Relaxed structures from a DFT study of interstitial Ni in NbO2 (I41/a)

They can include metastable forms and reference structures, such as a clean host or a free molecule. Learned potentials proposed many of the starting structures, and made any amorphous part.

A periodic cell (Nb32NiO64, charge -2), relaxed in HSE06 with forces of up to 0.14 eV/Å left:
97
Lattice="-6.8629 -6.8629 -2.9952 -6.8629 6.8629 -2.9952 0 0 -11.981" pbc="T T T"
O -12.045 0.128 -16.414
O -10.615 -1.741 -14.987
O -7.083 1.802 -14.993
O -10.151 1.738 -14.934
Nb -8.716 -1.677 -14.813
Nb -8.597 1.879 -13.665
Nb -5.124 5.004 -13.653
Nb -5.143 -1.665 -13.622
O -5.335 0.381 -13.628
O -5.245 -3.656 -13.451
O -8.428 -3.188 -13.485
O -8.521 -0.152 -13.469
O -5.16 3.046 -13.468
O -8.587 3.795 -13.464
O -12.027 0.27 -13.434
Nb -8.455 -1.674 -12.156
Nb -1.782 -1.735 -12.182
Nb -5.318 -5.212 -12.106
O -7.223 -5.161 -11.952
O -3.767 -2.004 -12.008
O -10.396 -1.702 -11.954
Nb -5.363 1.594 -12.02
O -9.965 1.72 -11.994
O -7.273 1.701 -11.975
O -3.261 1.657 -11.998
O -6.524 5.109 -11.992
O -6.487 -1.614 -11.93
Nb -11.872 1.701 -11.823
Nb -8.417 5.166 -11.837
Ni -3.721 -0.232 -11.489
Nb -1.694 1.646 -10.669
O -5.149 3.104 -10.723
O -5.202 -3.792 -10.453
O -8.548 -3.081 -10.488
O -1.612 -0.351 -10.533
O -12.009 0.185 -10.507
O -8.649 3.651 -10.53
O -8.57 -0.312 -10.442
O -5.237 0.487 -10.373
Nb -8.593 -4.991 -10.308
Nb -5.176 -1.886 -10.308
Nb -8.612 1.593 -10.299
Nb -5.147 5.125 -10.282
O -3.111 1.861 -9.067
O -7.074 -5.154 -9.01
O -10.606 -1.725 -9.002
O -6.684 -1.684 -8.994
O -3.638 -1.663 -9.031
O -7.081 1.881 -9.001
Nb -5.019 2.087 -8.998
O -6.749 5.145 -8.951
O -10.133 1.732 -8.932
Nb -8.71 -1.723 -8.794
Nb -8.603 1.865 -7.65
Nb -5.142 5.013 -7.722
Nb -5.135 -1.519 -7.648
O -1.768 -0.149 -7.579
O -5.147 0.409 -7.556
O -5.152 -3.597 -7.506
O -8.557 -0.186 -7.472
O -12.012 0.301 -7.512
O -8.63 3.794 -7.501
O -8.556 -3.25 -7.426
Nb -11.979 -1.586 -7.328
O -5.142 3.062 -7.306
Nb -5.29 -5.144 -6.19
Nb -1.845 -1.677 -6.195
Nb -8.404 -1.709 -6.137
O -7.192 -5.136 -5.982
O -10.462 -1.747 -5.964
O -6.494 -1.702 -5.976
O -3.782 -1.689 -5.986
O -9.991 1.692 -6.008
O -7.231 1.684 -6.01
O -3.26 1.705 -6.004
O -6.502 5.153 -6.024
Nb -8.39 5.14 -5.864
Nb -11.912 1.673 -5.794
Nb -5.334 1.685 -5.787
Nb -1.731 1.589 -4.67
O -8.561 3.592 -4.612
O -5.135 -3.784 -4.495
O -8.553 -3.054 -4.473
O -8.569 -0.322 -4.507
O -1.734 -0.315 -4.481
O -5.144 0.165 -4.489
O -5.177 3.24 -4.549
Nb -8.555 -5.01 -4.323
Nb -5.125 -1.891 -4.298
Nb -8.626 1.611 -4.319
Nb -5.007 1.714 -3.191
O -7.002 -5.181 -3.085
O -6.653 -1.713 -3.019
O -3.624 -1.674 -2.977
O -3.099 1.739 -2.981
O -6.642 5.061 -2.978
O -1.671 -0.215 -1.555

A periodic cell (Nb32NiO64, charge +1, net moment 1 μB), relaxed in HSE06 with forces of up to 0.16 eV/Å left:
97
Lattice="-6.8629 -6.8629 -2.9952 -6.8629 6.8629 -2.9952 0 0 -11.981" pbc="T T T"
O -11.985 0.188 -16.42
O -7.021 -5.101 -15.01
O -10.621 -1.728 -14.931
Nb -8.727 -1.739 -14.9
O -10.074 1.673 -14.906
O -7.031 1.69 -14.929
Nb -5.07 -1.569 -13.674
Nb -5.138 5.007 -13.652
Nb -8.536 1.938 -13.626
O -8.512 -3.174 -13.486
O -8.554 -0.301 -13.462
O -5.087 0.332 -13.475
O -5.136 3.098 -13.463
O -8.539 3.801 -13.495
O -5.086 -3.615 -13.434
O -12.049 0.32 -13.449
Ni -10.261 -0.009 -12.4
Nb -1.832 -1.687 -12.172
Nb -5.279 -5.136 -12.143
O -7.194 -5.124 -11.961
O -10.48 -1.886 -12.032
Nb -8.317 -1.787 -12.015
O -6.459 -1.739 -12.018
O -3.717 -1.707 -11.957
O -7.188 1.684 -12.012
O -3.208 1.764 -12.005
O -6.527 5.153 -12.011
O -9.895 1.828 -11.949
Nb -5.261 1.696 -11.831
Nb -8.434 5.166 -11.792
Nb -1.687 1.576 -10.651
O -5.132 -3.75 -10.519
O -8.546 -3.063 -10.482
O -8.54 -0.363 -10.502
O -1.682 -0.301 -10.484
O -11.993 0.201 -10.509
O -5.142 0.168 -10.55
O -5.198 3.216 -10.526
O -8.523 3.614 -10.509
Nb -8.599 -5.035 -10.304
Nb -5.107 -1.857 -10.295
Nb -8.525 1.615 -10.287
Nb -5.227 5.225 -10.315
Nb -4.993 1.689 -9.162
O -7.119 -5.002 -8.968
O -10.613 -1.701 -8.998
O -6.662 -1.698 -9.014
O -3.573 -1.698 -9.034
O -10.059 1.681 -8.987
O -3.076 1.736 -8.992
O -7.016 1.692 -8.919
O -6.693 5.102 -8.895
Nb -5.128 -5.048 -8.758
Nb -8.7 -1.696 -8.784
Nb -5.122 -1.59 -7.66
Nb -8.565 1.874 -7.648
Nb -5.145 5 -7.623
O -1.672 -0.163 -7.5
O -12.002 0.333 -7.488
O -5.109 0.35 -7.465
O -5.151 3.09 -7.51
O -8.58 3.776 -7.47
O -8.581 -3.216 -7.447
O -8.576 -0.174 -7.437
O -5.128 -3.516 -7.342
Nb -11.989 -1.563 -7.309
Nb -5.273 -5.126 -6.165
Nb -8.412 -1.7 -6.158
Nb -1.851 -1.71 -6.153
O -7.229 -5.142 -6
O -6.518 -1.668 -5.957
O -3.733 -1.68 -5.957
O -9.936 1.722 -5.969
O -7.219 1.723 -5.976
O -3.259 1.796 -6.029
O -6.501 5.161 -6.009
O -10.467 -1.704 -5.945
Nb -11.846 1.714 -5.808
Nb -5.299 1.716 -5.832
Nb -8.416 5.154 -5.832
Nb -1.759 1.574 -4.645
O -5.122 -3.768 -4.49
O -8.563 -3.056 -4.462
O -1.698 -0.323 -4.495
O -5.133 0.203 -4.52
O -5.161 3.262 -4.539
O -8.554 3.622 -4.509
O -8.569 -0.351 -4.427
Nb -8.545 -5.029 -4.334
Nb -5.132 -1.86 -4.331
Nb -8.566 1.609 -4.306
Nb -4.996 1.733 -3.185
O -3.577 -1.709 -3.073
O -6.634 -1.704 -2.97
O -3.089 1.742 -2.968
O -6.662 5.158 -2.953
O -1.697 -0.165 -1.547

A periodic cell (Nb32NiO64, charge +6), relaxed in DD-RSH-CAM with forces of up to 0.15 eV/Å left:
97
Lattice="-6.8629 -6.8629 -2.9952 -6.8629 6.8629 -2.9952 0 0 -11.981" pbc="T T T"
O -12.011 0.181 -16.491
O -7.095 -5.142 -15.057
O -10.584 -1.7 -15.011
O -10.126 1.734 -14.979
O -7.106 1.759 -14.94
Nb -8.697 -1.693 -14.804
O -6.681 5.131 -14.832
Nb -8.629 1.825 -13.687
Nb -5.173 -1.585 -13.646
Nb -5.085 4.96 -13.63
O -11.961 0.289 -13.514
O -5.134 3.086 -13.468
O -5.198 -3.631 -13.412
O -8.533 -3.238 -13.436
O -8.521 -0.164 -13.408
O -5.235 0.309 -13.412
O -8.714 3.834 -13.429
Nb -11.924 -1.596 -13.282
Nb -5.32 -5.214 -12.176
Nb -8.496 -1.725 -12.152
Nb -1.729 -1.704 -12.155
O -7.288 2.065 -12.118
O -3.757 -1.761 -11.977
O -3.269 1.717 -11.976
Nb -8.338 5.184 -12.005
O -6.507 5.159 -11.976
O -7.237 -5.22 -11.949
O -6.48 -1.763 -11.861
O -9.911 1.672 -11.888
O -10.415 -1.709 -11.842
Nb -11.89 1.599 -11.769
Nb -5.328 1.704 -11.777
Nb -1.75 1.651 -10.656
O -5.121 3.27 -10.568
Nb -4.973 -2.076 -10.536
Nb -8.388 1.736 -10.521
O -8.559 3.862 -10.49
Nb -8.59 -4.999 -10.366
O -5.106 -3.902 -10.44
O -8.54 -3.123 -10.444
O -8.51 -0.295 -10.373
O -1.753 -0.342 -10.421
O -4.958 0.182 -10.399
O -11.927 0.168 -10.303
Ni -6.712 -0.103 -10.199
O -6.438 -1.703 -9.077
Nb -5.051 1.796 -9.113
O -7.078 -5.277 -9.039
O -3.872 -1.803 -8.969
O -9.815 1.752 -8.986
O -3.131 1.764 -9.008
O -6.645 5.16 -9.006
O -10.601 -1.76 -8.905
Nb -8.769 -1.766 -8.805
O -7.268 1.99 -8.841
O -5.233 0.34 -7.552
Nb -5.147 5.033 -7.629
O -5.167 -3.705 -7.509
Nb -5.106 -1.542 -7.463
O -1.769 -0.448 -7.528
O -8.505 -0.221 -7.515
O -12.006 0.332 -7.486
Nb -8.675 1.756 -7.476
O -8.651 3.846 -7.512
O -8.51 -3.261 -7.418
O -5.13 3.129 -7.42
Nb -12.064 -1.577 -7.322
Nb -5.371 -5.143 -6.111
Nb -8.489 -1.723 -6.106
O -6.508 -1.744 -6.095
O -3.793 -1.695 -6.06
O -3.256 1.64 -6.071
O -7.224 -5.184 -6.021
O -10.5 -1.726 -6.036
O -7.235 1.735 -6.033
O -9.988 1.766 -6.024
O -6.553 5.164 -6.032
Nb -1.766 -1.733 -5.922
Nb -11.996 1.728 -5.818
Nb -5.269 1.735 -5.806
Nb -8.444 5.169 -5.789
Nb -1.748 1.666 -4.704
O -1.737 -0.35 -4.569
O -5.198 0.178 -4.557
O -5.116 -3.76 -4.548
O -8.601 -3.081 -4.514
O -8.584 -0.33 -4.521
O -5.203 3.236 -4.511
O -8.594 3.65 -4.525
Nb -8.65 -4.998 -4.338
Nb -5.152 -1.843 -4.304
Nb -8.597 1.581 -4.343
O -6.677 -1.74 -3.056
Nb -5.038 1.692 -3.148
O -3.659 -1.695 -3.015
O -3.138 1.698 -3.014
O -1.752 -0.186 -1.522

A periodic cell (Nb32NiO64, charge +6, net moment 2 μB), relaxed in DD-RSH-CAM with forces of up to 0.22 eV/Å left:
97
Lattice="-6.8629 -6.8629 -2.9952 -6.8629 6.8629 -2.9952 0 0 -11.981" pbc="T T T"
O -11.984 0.198 -16.477
Nb -8.576 5.126 -15.16
O -10.578 -1.69 -15.02
O -7.077 1.731 -14.926
O -10.081 1.753 -14.925
Nb -8.701 -1.706 -14.816
O -6.682 5.125 -14.81
Nb -8.505 -5.209 -13.655
Nb -5.152 -1.559 -13.636
Nb -8.592 1.764 -13.637
Nb -5.097 5.003 -13.613
O -11.981 0.318 -13.537
O -5.175 -3.6 -13.387
O -8.48 -3.236 -13.442
O -8.552 -0.195 -13.39
O -5.142 0.326 -13.423
O -5.146 3.107 -13.449
O -8.585 3.761 -13.361
Nb -11.971 -1.583 -13.288
Nb -5.281 -5.188 -12.156
Nb -8.548 -1.732 -12.131
O -3.723 -1.771 -11.95
O -10.048 1.727 -12.039
O -3.155 1.714 -11.974
Nb -8.361 5.198 -12.015
O -6.523 5.186 -11.983
O -7.209 -5.211 -11.942
O -10.467 -1.765 -11.88
O -6.524 -1.593 -11.781
Nb -11.99 1.63 -11.794
O -7.252 1.581 -11.753
Nb -5.16 1.785 -11.795
O -5.124 3.332 -10.593
O -5.186 -3.83 -10.468
Nb -4.95 -2.005 -10.505
Nb -8.8 1.831 -10.5
O -8.641 3.888 -10.512
Nb -8.576 -4.996 -10.385
O -8.543 -3.117 -10.437
O -8.734 -0.405 -10.416
O -1.742 -0.346 -10.445
O -4.994 0.236 -10.433
Ni -6.877 -0.049 -10.282
O -11.934 0.173 -10.348
O -7.101 -5.273 -9.062
Nb -4.956 1.825 -9.124
O -3.85 -1.775 -8.986
O -6.43 -1.618 -9.023
O -7.238 1.637 -8.988
O -3.037 1.778 -9.039
O -6.684 5.18 -9.023
O -10.694 -1.8 -8.901
O -9.89 1.767 -8.942
Nb -8.87 -1.761 -8.831
Nb -5.195 5.029 -7.656
O -8.573 3.777 -7.575
O -5.156 -3.684 -7.509
Nb -5.191 -1.512 -7.461
O -1.767 -0.428 -7.506
O -8.552 -0.24 -7.546
O -11.998 0.32 -7.488
O -5.141 0.362 -7.548
O -8.487 -3.252 -7.439
Nb -8.498 1.757 -7.434
O -5.173 3.114 -7.438
Nb -12.105 -1.562 -7.333
Nb -5.327 -5.141 -6.121
Nb -8.543 -1.722 -6.127
O -6.517 -1.7 -6.071
O -9.922 1.716 -6.061
O -3.241 1.665 -6.1
O -7.203 -5.186 -6.031
O -10.523 -1.745 -6.033
O -3.812 -1.689 -6.038
O -7.2 1.707 -6.025
O -6.569 5.164 -6.037
Nb -1.832 -1.691 -5.938
Nb -5.177 1.737 -5.799
Nb -11.918 1.75 -5.815
Nb -8.455 5.145 -5.791
Nb -1.745 1.679 -4.679
O -1.754 -0.34 -4.559
O -5.125 -3.746 -4.541
O -8.58 -3.085 -4.521
O -8.585 -0.325 -4.537
O -5.19 0.196 -4.538
O -5.222 3.225 -4.491
O -8.582 3.612 -4.534
Nb -8.561 -4.999 -4.357
Nb -5.156 -1.843 -4.296
Nb -8.581 1.565 -4.302
O -7.01 -5.153 -3.104
Nb -5.002 1.698 -3.134
O -6.666 -1.708 -3.032
O -3.641 -1.717 -3.036
O -3.094 1.72 -2.999
O -1.734 -0.21 -1.508

A periodic cell (Nb32NiO64, charge +4), relaxed in DD-RSH-CAM with forces of up to 0.13 eV/Å left:
97
Lattice="-6.8629 -6.8629 -2.9952 -6.8629 6.8629 -2.9952 0 0 -11.981" pbc="T T T"
Nb -11.988 -1.621 -16.645
O -12.054 0.424 -16.475
Nb -8.703 -1.656 -15.148
O -7.082 -5.068 -14.974
O -6.978 1.731 -15.024
Nb -8.678 4.78 -14.978
O -10.628 -1.626 -14.909
Nb -12.144 1.578 -14.927
O -10.152 1.645 -14.931
Nb -5.085 -1.808 -13.722
Nb -8.544 1.818 -13.701
O -8.47 -3.07 -13.544
O -5.071 0.215 -13.474
O -12.227 0.383 -13.485
O -8.56 -0.451 -13.426
O -5.101 3.256 -13.431
O -5.167 -3.753 -13.283
O -8.552 3.753 -13.304
Nb -8.236 -1.98 -12.085
Nb -5.278 1.71 -12.146
O -7.249 -5.095 -12.012
O -10.387 -1.996 -11.977
O -3.665 -1.803 -11.967
O -6.402 -1.728 -11.962
Ni -10.172 -0.232 -12.021
O -10.021 1.625 -12.047
O -7.159 1.682 -11.975
O -6.504 5.194 -11.999
O -3.186 1.734 -11.908
Nb -8.388 5.141 -11.769
O -8.605 -0.344 -10.581
Nb -1.682 1.428 -10.643
O -5.148 -3.733 -10.469
O -8.483 -3.054 -10.482
O -1.67 -0.434 -10.535
O -8.591 3.603 -10.535
O -12.205 0.238 -10.442
O -5.089 0.335 -10.407
O -5.153 3.061 -10.433
Nb -8.587 -5.08 -10.321
Nb -5.084 -1.815 -10.305
Nb -8.553 1.616 -10.294
Nb -5.151 5.132 -10.287
O -7.084 -5.039 -9.06
O -6.641 -1.629 -9.05
Nb -4.96 1.715 -9.074
O -10.595 -1.669 -9.02
O -3.599 -1.663 -8.983
O -10.106 1.707 -8.967
O -7.069 1.711 -8.965
O -3.046 1.734 -9.001
O -6.671 5.064 -8.944
Nb -5.126 -5.091 -8.78
Nb -8.692 -1.65 -8.834
Nb -8.584 1.846 -7.659
Nb -5.128 5.085 -7.687
Nb -5.133 -1.576 -7.643
O -8.539 -3.183 -7.498
O -1.679 -0.183 -7.49
O -5.12 0.387 -7.506
O -5.136 2.989 -7.49
O -8.556 3.812 -7.46
O -5.178 -3.567 -7.412
O -8.587 -0.145 -7.443
O -11.997 0.407 -7.43
Nb -11.978 -1.462 -7.347
Nb -5.311 -5.114 -6.163
Nb -8.416 -1.672 -6.177
Nb -1.853 -1.731 -6.155
Nb -8.403 5.287 -6.071
O -10.481 -1.686 -5.952
O -3.739 -1.667 -5.974
O -6.539 -1.642 -5.954
O -10.014 1.841 -5.958
O -7.194 1.75 -5.994
O -3.201 1.758 -6.002
O -7.241 -5.156 -5.927
O -6.484 5.152 -5.941
Nb -5.317 1.789 -5.816
O -8.534 3.79 -4.697
O -5.172 -3.721 -4.648
Nb -1.706 1.706 -4.639
O -8.602 -0.29 -4.48
O -1.613 -0.298 -4.542
O -5.124 0.365 -4.521
O -5.109 3.116 -4.522
O -8.614 -3.088 -4.427
Nb -5.123 -1.759 -4.294
Nb -8.579 1.832 -4.27
Nb -5.004 -4.759 -2.994
O -6.678 -1.674 -2.973
O -3.518 -1.63 -3.015
O -3.053 1.698 -3.017
O -6.617 5.092 -3.011
Nb -4.993 1.729 -2.81
O -1.667 -0.387 -1.481
Nb -1.719 1.628 -1.336

A periodic cell (Nb32NiO64, charge +4), relaxed in DD-RSH-CAM with forces of up to 0.11 eV/Å left:
97
Lattice="-6.8629 -6.8629 -2.9952 -6.8629 6.8629 -2.9952 0 0 -11.981" pbc="T T T"
Nb -11.988 -1.629 -16.649
O -12.029 0.409 -16.449
Nb -8.733 -1.667 -15.146
O -7.076 -5.067 -14.965
O -6.966 1.737 -15.015
Nb -8.683 4.81 -14.991
O -10.647 -1.687 -14.914
Nb -12.107 1.56 -14.893
O -10.137 1.684 -14.943
Nb -5.106 -1.842 -13.709
Nb -8.526 1.886 -13.697
O -8.496 -3.055 -13.508
O -5.067 0.192 -13.496
O -8.675 -0.404 -13.398
O -11.898 0.326 -13.356
O -5.114 3.248 -13.434
O -5.157 -3.797 -13.259
O -8.494 3.803 -13.317
Nb -5.271 1.687 -12.168
Nb -8.27 -1.936 -12.061
Ni -10.212 -0.043 -12.059
O -7.198 -5.162 -11.983
O -10.483 -1.932 -12
O -3.67 -1.807 -11.969
O -6.44 -1.706 -11.97
O -7.159 1.679 -11.98
O -9.984 1.86 -12.03
O -6.499 5.23 -11.994
O -3.191 1.727 -11.904
Nb -8.407 5.176 -11.767
O -8.707 -0.318 -10.621
O -11.838 0.229 -10.625
Nb -1.684 1.453 -10.636
O -5.163 -3.7 -10.515
O -8.506 -3.022 -10.492
O -1.679 -0.41 -10.542
O -5.091 0.306 -10.453
O -5.17 3.033 -10.476
O -8.565 3.635 -10.533
Nb -8.64 -5.064 -10.365
Nb -5.097 -1.761 -10.293
Nb -8.568 1.683 -10.303
Nb -5.217 4.971 -10.312
O -7.068 -5.085 -9.17
O -10.612 -1.734 -9.012
O -3.6 -1.668 -8.986
O -6.657 -1.618 -9.042
Nb -5.012 1.65 -9.036
O -10.102 1.725 -8.955
O -7.069 1.697 -8.973
O -3.035 1.724 -8.997
O -6.742 5.066 -8.901
Nb -5.187 -4.981 -8.825
Nb -8.719 -1.645 -8.838
Nb -8.582 1.853 -7.657
Nb -5.184 4.972 -7.674
Nb -8.524 -5.149 -7.639
Nb -5.137 -1.596 -7.616
O -8.507 -3.183 -7.499
O -1.697 -0.177 -7.47
O -8.595 -0.148 -7.458
O -5.108 0.357 -7.46
O -5.136 2.945 -7.482
O -5.192 -3.558 -7.366
Nb -11.975 -1.485 -7.353
O -11.987 0.384 -7.437
O -8.564 3.815 -7.44
Nb -5.284 -5.163 -6.197
Nb -8.425 -1.666 -6.18
Nb -1.861 -1.71 -6.157
Nb -8.437 5.286 -6.081
O -10.477 -1.694 -5.95
O -7.184 1.736 -5.994
O -3.198 1.748 -5.999
O -10.006 1.84 -5.95
O -6.487 5.196 -5.982
O -7.197 -5.214 -5.924
O -3.772 -1.685 -5.94
O -6.551 -1.64 -5.931
Nb -5.304 1.735 -5.78
O -5.175 -3.779 -4.664
O -8.51 3.797 -4.704
O -8.619 -0.286 -4.456
O -1.637 -0.276 -4.538
O -5.124 0.332 -4.487
O -5.114 3.107 -4.518
O -8.614 -3.096 -4.424
Nb -5.147 -1.818 -4.29
Nb -8.56 1.849 -4.261
Nb -4.997 -4.783 -2.989
O -3.538 -1.657 -3.003
O -3.028 1.715 -3.029
O -6.611 5.104 -3.018
O -6.707 -1.685 -2.944
Nb -4.965 1.719 -2.817
O -1.677 -0.381 -1.477
Nb -1.712 1.624 -1.326

A periodic cell (Nb32NiO64, charge +3, net moment 1 μB), relaxed in DD-RSH-CAM with forces of up to 0.19 eV/Å left:
97
Lattice="-6.8629 -6.8629 -2.9952 -6.8629 6.8629 -2.9952 0 0 -11.981" pbc="T T T"
O -12.009 0.14 -16.502
O -7.053 1.79 -14.984
O -10.573 -1.711 -14.94
O -10.115 1.763 -14.926
Nb -8.447 -1.682 -14.765
Nb -5.149 4.982 -13.753
Nb -11.94 -1.672 -13.64
Nb -8.567 1.933 -13.643
O -5.255 -3.65 -13.499
O -8.474 -3.294 -13.465
Nb -5.445 -1.512 -13.481
O -5.237 0.347 -13.511
O -8.594 3.816 -13.461
O -8.783 -0.1 -13.334
O -11.899 0.384 -13.344
O -5.146 3.054 -13.301
Nb -5.24 -5.187 -12.193
Nb -8.339 -1.746 -12.214
Nb -1.922 -1.692 -12.152
O -3.835 -1.717 -12.053
O -10.679 -1.8 -12.026
O -7.225 1.722 -11.969
O -3.219 1.708 -11.976
O -6.493 5.176 -11.976
O -7.196 -5.207 -11.938
Ni -10.37 0.084 -11.93
O -10.079 1.978 -11.922
O -6.46 -1.684 -11.797
Nb -5.301 1.682 -11.751
Nb -8.497 5.199 -11.821
O -5.201 -3.762 -10.677
Nb -1.676 1.575 -10.672
O -8.774 -0.249 -10.609
Nb -8.649 -4.964 -10.51
O -8.572 -3.084 -10.5
O -1.711 -0.34 -10.483
O -11.937 0.418 -10.508
O -8.512 3.664 -10.531
O -5.106 0.149 -10.446
O -5.153 3.249 -10.437
Nb -8.59 1.696 -10.276
Nb -5.125 -1.841 -10.207
Nb -5.078 1.669 -9.183
Nb -8.479 5.159 -9.139
O -7.164 -5.045 -9.009
Nb -5.233 -4.692 -8.996
O -10.65 -1.712 -8.997
O -6.739 -1.666 -9.032
O -10.121 1.745 -8.963
O -3.049 1.73 -8.967
O -6.548 5.156 -9
O -3.561 -1.717 -8.924
Nb -12.15 1.428 -8.93
O -7.079 1.73 -8.943
Nb -8.692 -1.665 -8.799
Nb -5.168 -1.868 -7.657
Nb -8.606 1.866 -7.634
O -8.558 -3.201 -7.491
O -12.012 0.252 -7.469
O -5.142 0.26 -7.507
O -5.154 3.001 -7.467
O -8.594 3.795 -7.457
Nb -5.203 4.841 -7.45
O -8.564 -0.16 -7.422
O -1.651 -0.188 -7.436
O -5.248 -3.8 -7.247
Nb -8.478 -1.684 -6.137
O -3.112 1.713 -6.09
O -7.203 -5.202 -5.983
O -10.42 -1.737 -5.996
O -3.725 -1.733 -5.988
Nb -5.323 1.421 -6.016
O -9.976 1.71 -6.009
O -7.191 1.68 -5.984
O -6.608 5.158 -5.957
O -6.474 -1.677 -5.931
Nb -11.874 1.683 -5.79
Nb -8.546 5.162 -5.83
O -5.141 3.02 -4.729
Nb -5.002 -1.964 -4.568
O -8.646 3.643 -4.576
O -5.13 -3.835 -4.53
O -8.532 -3.087 -4.463
O -8.559 -0.291 -4.461
O -1.742 -0.317 -4.513
O -5.092 0.404 -4.512
Nb -1.746 1.593 -4.535
Nb -8.591 -4.984 -4.306
Nb -8.609 1.605 -4.321
Nb -5.163 4.964 -4.298
O -6.475 -1.677 -3.22
O -7.047 -5.197 -3.085
O -3.863 -1.711 -3.049
O -3.142 1.807 -3.001
Nb -5.041 2.054 -3
O -6.737 5.092 -3.037
O -1.808 -0.185 -1.565

A periodic cell (Nb32NiO64, charge +2), relaxed in DD-RSH-CAM with forces of up to 0.20 eV/Å left:
97
Lattice="-6.8629 -6.8629 -2.9952 -6.8629 6.8629 -2.9952 0 0 -11.981" pbc="T T T"
O -12.028 0.165 -16.531
O -10.564 -1.701 -14.98
O -10.136 1.728 -14.957
O -7.075 1.788 -15.009
Nb -8.395 -1.704 -14.785
Nb -5.146 4.981 -13.763
Nb -11.851 -1.531 -13.66
Nb -8.608 1.847 -13.667
O -5.246 -3.61 -13.514
O -8.497 -3.309 -13.493
Nb -5.462 -1.535 -13.461
O -12.01 0.344 -13.539
O -5.254 0.344 -13.528
O -8.604 -0.12 -13.443
O -8.613 3.774 -13.45
O -5.136 3.037 -13.325
Nb -5.298 -5.177 -12.234
Nb -8.401 -1.736 -12.235
O -10.592 -1.855 -12.126
Nb -1.921 -1.711 -12.138
O -7.194 -5.18 -11.965
O -3.846 -1.701 -12.038
O -7.221 1.721 -11.978
O -3.263 1.684 -11.996
O -6.453 5.122 -11.951
O -10.073 1.723 -11.946
O -6.486 -1.7 -11.792
Nb -5.331 1.686 -11.756
Nb -8.458 5.157 -11.826
Ni -10.679 -0.075 -11.296
O -5.159 -3.786 -10.669
Nb -1.712 1.574 -10.665
O -8.592 -3.1 -10.514
O -1.682 -0.358 -10.481
O -8.616 -0.317 -10.515
O -5.179 3.216 -10.478
O -8.537 3.638 -10.502
Nb -8.587 -4.983 -10.354
O -5.148 0.179 -10.443
O -12.104 0.487 -10.319
Nb -8.566 1.616 -10.273
Nb -5.113 -1.851 -10.228
Nb -4.985 1.714 -9.163
Nb -8.442 5.157 -9.142
O -7.048 -5.09 -8.986
Nb -5.128 -4.69 -8.972
O -10.662 -1.756 -9.008
O -6.719 -1.748 -9.006
O -10.096 1.716 -8.967
O -3.08 1.688 -8.977
O -6.464 5.196 -8.969
O -3.533 -1.704 -8.948
O -7.053 1.706 -8.928
Nb -8.642 -1.714 -8.81
Nb -5.126 -1.848 -7.683
Nb -8.598 1.856 -7.65
O -8.568 -0.192 -7.456
O -1.644 -0.205 -7.485
O -5.167 0.252 -7.536
O -5.157 3.048 -7.466
O -8.568 3.79 -7.483
O -8.566 -3.239 -7.443
O -12.034 0.248 -7.447
Nb -5.181 5.103 -7.422
O -5.164 -3.782 -7.26
Nb -5.324 1.587 -6.184
Nb -8.465 -1.705 -6.139
O -7.243 -5.152 -5.978
O -10.426 -1.738 -6.005
O -6.469 -1.686 -5.967
O -3.681 -1.699 -6.013
O -9.978 1.714 -6.032
O -7.206 1.691 -5.967
O -3.238 1.687 -6.014
O -6.618 5.164 -5.953
Nb -11.881 1.724 -5.841
Nb -8.55 5.16 -5.826
Nb -5.37 -5.228 -5.737
Nb -1.75 1.598 -4.685
O -5.178 3.027 -4.721
Nb -4.966 -1.618 -4.584
O -5.117 0.364 -4.576
O -8.677 3.637 -4.564
O -5.136 -3.714 -4.518
O -8.553 -3.097 -4.478
O -8.557 -0.311 -4.488
O -1.724 -0.327 -4.5
Nb -8.624 -5.002 -4.315
Nb -8.619 1.587 -4.339
Nb -5.18 4.974 -4.293
O -6.464 -1.659 -3.226
O -7.068 -5.178 -3.093
O -3.832 -1.664 -3.052
O -3.17 1.777 -3.032
Nb -5.042 2.028 -3.016
O -6.745 5.073 -3.016
O -1.808 -0.194 -1.549
